crystal; space group; theory; volume [Å³/atom]; experiment
RbB2F7; C2/c; r²SCAN+rVV10; 15; -
Pd4SiP; P4/mmm, tetragonal; DFT-PBEsol; 15; -
LiMoP (lithium molybdenum phosphide); F-43m, cubic; DFT-r2SCAN; 15; -
MgGa2Te4; I-42m; DFT-r2SCAN; 32; -
Y2Cu; Pnma; DFT-r2SCAN; 25; -
La-Pt-Au compound La4Pt2Au; I-42d, tetragonal; DFT-PBEsol; 27; -
Tm2NiAs2 (thulium nickel arsenide); P63/mmc, hexagonal; DFT-r2SCAN; 20; volume 19.85 Å³/atom (diffraction)
Cs2CdO2 (cesium cadmium oxide); I4/mmm, tetragonal; DFT-HSE06; 29; -
R-niobium pentoxide; -; DFT-r2SCAN; 14; volume 14.64 Å³/atom (diffraction)
Li4CrO5; C2/c; DFT-r2SCAN; 9; -
ThPoO4; P4/mmm, tetragonal; DFT-r2SCAN; 14; -
SnI; R-3m; r²SCAN+rVV10; 45; -
K2AgNbO4 (potassium silver niobium oxide); Amm2, orthorhombic; DFT-r2SCAN; 17; -
LiSrTa2O6(OH); Ama2; DFT-r2SCAN; 12; -
ZrNBr; Pmmn; r²SCAN+rVV10; 22; volume 21.37 Å³/atom (diffraction)
CaThN2 (calcium thorium nitride); R-3m, rhombohedral; DFT-r2SCAN; 17; -
BaSbSe2I; Pnma, orthorhombic; r²SCAN+rVV10; 33; -
HfTi3CN3; Pm-3m, cubic; DFT-r2SCAN; 10; -
Sb8O11; Imm2; DFT-r2SCAN; 19; -
CsH3P2O6; P-1; DFT-r2SCAN; 14; -
lithium zinc bromide (Li2ZnBr4); Pmn21, orthorhombic; r²SCAN+rVV10; 27; Li2ZnBr4 (Pnma): volume 24.79 Å³/atom (diffraction)
SrIr2As2 (strontium iridium arsenide); I4/mmm, tetragonal; DFT-r2SCAN; 20; -
In6Te2Se7; Cm, monoclinic; r²SCAN+rVV10; 29; -
Na-Pd-Ag compound NaPdAg; Imma, orthorhombic; DFT-r2SCAN; 19; -
PtPoTe; P-3m1, trigonal; r²SCAN+rVV10; 26; -
TlZrTe3 (thallium zirconium telluride); Pmmn, orthorhombic; r²SCAN+rVV10; 30; -
arsenic sulfoiodide (AsSI); P21/c, monoclinic; HSE06+D3; 27; -
Tc2BH; P-3m1; DFT-r2SCAN; 9; -
magnesium phosphide (Mg3P2); Ia-3, cubic; DFT-r2SCAN; 22; volume 21.65 Å³/atom (diffraction)
MgGeTe2; R-3m, rhombohedral; r²SCAN+rVV10; 26; -
SrLa3InSe3; Pm-3m; r²SCAN+rVV10; 31; -
LaAuO3; Pnma; DFT-r2SCAN; 15; LaAuO3 (Pbcm): volume 15.02 Å³/atom (diffraction)